- Hg3Zn3S2Se4 in P3m1, Ga substituting for Zn (site 2 of 3), 1 in 12: r²SCAN lattice constant a 4.118 Å, lattice constant c 20.52 Å, mean distance from the doped site to its 4 nearest neighbours 2.497 Å, change in volume per atom 0.887 %
- WMo2Ge3Si3 in Cm: PBEsol lattice constant a 8.624 Å, lattice constant b 3.247 Å, lattice constant c 9.756 Å
- iron silicide Fe11Si5 in Pm-3m, substitutional osmium on the iron site (next to 3 Fe and 5 Si), 1/22 substitution: r²SCAN (remark: doubtful) lattice constant a 5.624 Å, mean distance from the doped site to its 8 nearest neighbours 2.489 Å, change in volume per atom 4.862 %
- intermetallic SrTiIr in P4/nmm, substitutional molybdenum on the titanium site, 1/8 substitution: r²SCAN lattice constant a 4.350 Å, lattice constant c 7.953 Å, mean distance from the doped site to its 4 nearest neighbours 2.494 Å, change in volume per atom -2.591 %
- PbNbF6 in Fm-3m, Ta substituting for Nb, 1 in 4: r²SCAN lattice constant a 8.882 Å, mean distance from the doped site to its 6 nearest neighbours 1.943 Å, change in volume per atom 0.246 %
- Co2Zn2SnGe in Amm2: r²SCAN lattice constant a 4.294 Å, lattice constant b 5.378 Å, lattice constant c 8.095 Å, density 7.816 g/cm³, mean distance to the nearest neighbour 2.435 Å, mean distance from Ge to its 10 nearest neighbours 2.727 Å
- intermetallic Mo6CoAg in Pm-3: PBEsol lattice constant a 4.912 Å
- ErPb15S16 in Im-3m: PBEsol lattice constant a 11.78 Å
- potassium chromium oxide KCr3O8 in P-1: HSE06 lattice constant a 5.143 Å, lattice constant b 5.143 Å, lattice constant c 7.763 Å
- intermetallic Sr3Au2Al7 in C2/m: r²SCAN lattice constant a 10.03 Å, lattice constant b 5.792 Å, lattice constant c 9.581 Å
- barium niobium oxide Ba2Nb5O9 in P4/mmm: r²SCAN lattice constant a 4.178 Å, lattice constant c 12.24 Å; vs experiment: a = 4.17, c = 12.228 Å (diffraction)
- SnFBr in P2_1/m: r2SCAN+rVV10 lattice constant a 6.188 Å, lattice constant b 4.343 Å, lattice constant c 6.358 Å
- hafnium cobalt nickel silicide HfCoNiSi3 in R3m, substitutional gold on the nickel site, 1/4 substitution: r²SCAN lattice constant a 3.899 Å, lattice constant c 19.94 Å, mean distance from the doped site to its 7 nearest neighbours 2.632 Å, change in volume per atom 1.088 %
- lanthanum scandium aluminum oxide LaScAl2O6 in Imm2: PBEsol lattice constant a 5.291 Å, lattice constant b 7.399 Å, lattice constant c 5.216 Å, density 5.429 g/cm³, mean distance to the nearest neighbour 1.958 Å, shortest distance between two atoms 1.873 Å
- CdSn7O8 in Amm2, Bi substituting for Sn (site 5 of 5), 14.3% Bi: r2SCAN+D3(BJ) lattice constant a 3.898 Å, lattice constant b 7.380 Å, lattice constant c 19.00 Å, mean distance from the doped site to its 4 nearest neighbours 2.179 Å, change in volume per atom -0.035 %
- tetragonal diiron boride, substitutional silver on the iron site, 1/16 substitution: r²SCAN lattice constant a 5.136 Å, lattice constant c 4.283 Å, mean distance from the doped site to its 15 nearest neighbours 2.584 Å, change in volume per atom 2.959 %
- lead tin mercury telluride Pb2Sn3HgTe6 in P-1: r²SCAN lattice constant a 4.497 Å, lattice constant b 8.975 Å, lattice constant c 10.17 Å
- magnesium selenate in I-4, substitutional arsenic on the oxygen site, 1/16 substitution: HSE06 lattice constant a 5.455 Å, lattice constant c 8.020 Å, mean distance from the doped site to its nearest neighbour 2.411 Å, change in volume per atom 3.174 %
- macedonite (lead titanium oxide), substitutional vanadium on the titanium site, dopant: V, 8.33%: HSE06 lattice constant a 3.803 Å, lattice constant c 4.709 Å, mean distance from the doped site to its 5 nearest neighbours 1.901 Å, change in volume per atom 0.345 %
- intermetallic MgY4Rh5 in P4/mmm: r²SCAN lattice constant a 3.363 Å, lattice constant c 16.71 Å
- Hf3TaC2N2 in Cmmm: r²SCAN lattice constant a 6.430 Å, lattice constant b 9.031 Å, lattice constant c 3.213 Å
- Pd13Ag3 in Amm2, Cu substituting for Pd (site 5 of 7), 1 in 26: r²SCAN lattice constant a 7.799 Å, lattice constant b 7.920 Å, lattice constant c 7.896 Å, mean distance from the doped site to its 12 nearest neighbours 2.749 Å, change in volume per atom -0.573 %
- AlY in Pm-3m: PBEsol lattice constant a 3.565 Å, density 4.249 g/cm³, mean distance to the nearest neighbour 3.087 Å, shortest distance between two atoms 3.087 Å; vs experiment: a = 3.754 Å (CsCl type, 298 K); AlY (Cmcm): density 3.921 g/cm³ (X-ray density)
- intermetallic Pd3In7 in Im-3m: r²SCAN lattice constant a 9.498 Å; vs experiment: a = 9.428 Å (Ru3Sn7 type, grown from In flux, powder XRD)
- intermetallic MnFeCo2Ni4 in P4/mmm, substitutional aluminum on the cobalt site (next to 4 Mn and 8 Ni), 1/8 substitution: r²SCAN lattice constant a 3.574 Å, lattice constant c 7.011 Å, mean distance from the doped site to its 12 nearest neighbours 2.550 Å, change in volume per atom 0.651 %
- Sr3CaF8 in I4/mmm, Bi substituting for Ca, 1 in 4: r²SCAN lattice constant a 5.720 Å, lattice constant c 11.56 Å, mean distance from the doped site to its 8 nearest neighbours 2.553 Å, change in volume per atom 1.857 %
- Y7RuI12 in R-3, Zr substituting for Y (6-fold site), 1 in 14: r²SCAN lattice constant a 15.64 Å, lattice constant c 10.57 Å, mean distance from the doped site to its 6 nearest neighbours 3.038 Å, change in volume per atom -2.542 %
- rubidium lithium zinc oxide RbLiZnO2 in C2/m, substitutional gold on the zinc site, 1/6 substitution: r²SCAN lattice constant a 10.88 Å, lattice constant b 3.445 Å, lattice constant c 8.491 Å, mean distance from the doped site to its 4 nearest neighbours 2.286 Å, change in volume per atom 3.919 %
- intermetallic Sc3PtNi2 in P4/mmm: r²SCAN lattice constant a 3.204 Å, lattice constant c 9.539 Å
- zirconium trisulfide in P2_1/m, substitutional tellurium on the zirconium site, 1/8 substitution: r2SCAN+D3(BJ) lattice constant a 5.159 Å, lattice constant b 3.680 Å, lattice constant c 9.026 Å, mean distance from the doped site to its 8 nearest neighbours 2.781 Å, change in volume per atom 2.202 %
- intermetallic MnFe5CoNi5 in P4mm: PBEsol lattice constant a 2.453 Å, lattice constant c 21.17 Å
- barium disilicide in P6/mmm, substitutional gold on the silicon site, dopant: Au, 4.17%: r²SCAN (remark: doubtful: the cells may differ in a second way, such as a distortion that only some of them made, so their differences needn't come from the stated change) lattice constant a 4.126 Å, lattice constant c 5.152 Å, change in volume per atom 0.904 %